Q: What does BEEF-vdW give for Al2RuCu in Fm-3m (on the lattice of Ti2RuCu) (remark: without LO-TO splitting)?
A: The ω_max(Γ) is 264 cm⁻¹.

Task: estimate the DFT (PBEsol) result for triclinic MgZn2In2Se6 in No. 1 (+2% biaxial strain parallel to (100)).
Answer: average volume per atom 26 Å^3/atom

Task: estimate the hybrid DFT (HSE06) result for tetragonal PbCdSn2Sb4 in No. 82 (under biaxial strain of +1.6% in the (001) plane, other dimensions fixed).
Answer: electronic density of states near the Fermi level (within about 0.2 eV) 0.170 states/eV per atom, strain energy per atom 4.836 meV per atom and ⟨σ_∥⟩ (tension positive) 1.234 GPa

Q: What does DFT (PBEsol) give for wurtzite-derived Mg2PN3 (remark: without LO-TO splitting)?
A: The ω_max(Γ) is 985 cm⁻¹.

Task: estimate the DFT (r2SCAN) result for tetragonal LaZn3Al in No. 107.
Answer: a-axis length 4.344 Å, lattice constant c 10.45 Å, ρ 6.094 g/cm³ and mean nearest-neighbour (NN) spacing 2.690 Å

Q: What does DFT (r2SCAN) give for TaNb4N5 in Amm2 (on the lattice of TaW4N5)?
A: The electronic density of states near the Fermi level (within about 0.2 eV) is 0.068 states/eV per atom.

Task: estimate the SevenNet-l3i5 (machine-learned potential) result for Cd5S3Se2 in I-4m2 (+1% uniaxial strain along [001]).
Answer: frequency of the lowest Γ-point optical mode (negative values denote imaginary frequencies) 35.82 cm⁻¹

Task: estimate the PBEsol+DMFT result for cubic Nb3Ge in No. 221.
Answer: largest long-lived d-shell local moment in the paramagnetic state 0.131 Bohr magnetons, largest instantaneous d-shell magnetic moment 1.702 Bohr magnetons and quasiparticle mass renormalization 1.118

Task: estimate the PET-OMat-S (machine-learned potential) result for BaMgPd2Zn2 in P-3m1 (+1% biaxial strain in the (11-20) plane, other dimensions held).
Answer: frequency of the lowest Γ-point optical mode (negative values denote imaginary frequencies) 56.64 cm⁻¹

Task: estimate the HSEsol result for tetragonal Ta2AuAl in No. 123.
Answer: average volume per atom 16 Å^3/atom

Q: What does B1WC give for monoclinic ordered In0.5Ga0.25Al0.25As in No. 8?
A: The calculated electronic band gap is 0.9 eV.

Task: estimate the optB86b-vdW result for tetragonal Ti2Rh2BiAs in No. 115.
Answer: heat of formation -0.6 eV/atom

Q: What does HSE03 give for alpha-Sn in No. 227 (under uniaxial strain of +1.6% in the [001] direction)?
A: The electronic density of states near the Fermi level (within about 0.2 eV) is 0.017 states/eV per atom.

Task: estimate the rMS-RPBEl result for tetragonal PtAu2Cu4 in No. 139.
Answer: heat of formation 0.0 eV/atom

Task: estimate the optB88-vdW result for orthorhombic Tl3H2F in No. 71 (external pressure of 1.5 GPa).
Answer: frequency of the lowest Γ-point optical mode (negative values denote imaginary frequencies) -801.4 cm⁻¹

Q: What does DD-r2SCANH give for tetragonal AgInSiSe4 in No. 82?
A: The calculated electronic band gap is 2.5 eV.

Task: estimate the EAM (force field) result for tetragonal Pd5Au2Cu in No. 139.
Answer: G_VRH 43.53 GPa, Young's modulus E in the Hill approximation 120.6 GPa, C11 248.0 GPa, C12 119.0 GPa, C13 160.1 GPa and C33 208.9 GPa

Q: What does DFT (PBEsol) give for rhombohedral ZnZrF6 in No. 148 (under uniaxial strain of -1.6% in the [0001] direction)?
A: The mean lateral strain ε_lat is 0.645 %.

Q: What does DFT (PBEsol) give for trigonal Ba2PbS3 in No. 164?
A: The incompressibility is 50 GPa.

Q: What does MACE-MPA-0 (machine-learned potential) give for tetragonal Ba2OTe in No. 129?
A: The average volume per atom is 33 Å^3/atom.
In experiments on it, the volume is 31.49 Å³/atom (200 K, diffraction).

Q: What does DFT (r2SCAN) give for NbVC in P21/m?
A: The average volume per atom is 13 Å^3/atom.

Task: estimate the DFT (PBEsol) result for monoclinic LaY3Pd4O10 in No. 6.
Answer: average volume per atom 13 Å^3/atom

Q: What does DFT (PBEsol) give for TiMo2AlC2 in P63/mmc?
A: The calculated electronic band gap is 0.0 eV.

Q: What does BEEF-vdW give for hexagonal SnCdSeTe in No. 186?
A: The heat of formation is -0.3 eV/atom.

Task: estimate the TM result for cubic AuCu4Ag in No. 216.
Answer: heat of formation 0.0 eV/atom

Q: What does vdW-DF3-opt2 give for hexagonal AgCu in No. 194 (remark: doubtful: it includes the strain energy of another functional's geometry)?
A: The heat of formation is 0.4 eV/atom.

Q: What does PET-OMAD-S (machine-learned potential) give for tetragonal Hf2TiSiO8 in No. 119?
A: The enthalpy of mixing ΔH_mix from the I41/amd end members HfSiO4 and HfTiO4 is 7.830 meV per atom.

Task: estimate the HSEsol result for trigonal Cd2Al2S2Se3 in No. 164.
Answer: calculated electronic band gap 1.5 eV

Task: estimate the hybrid DFT (HSE06) result for tetragonal CaIr2As2 in No. 139.
Answer: calculated electronic band gap 0.0 eV

Q: What does DFT (PBEsol) give for orthorhombic TaAs in No. 71?
A: The EPC constant λ is 0.604 and the average distance an electron travels between collisions at 300 K is 4.058 nm.

Task: estimate the DFT (r2SCAN) result for monoclinic Hf2ZrSe6 in No. 8.
Answer: heat of formation -1.5 eV/atom

Task: estimate the TPSS result for BaCa3H4N4 in I4mm.
Answer: direction-averaged hole mass m_h (harmonic mean) 1.049 m_0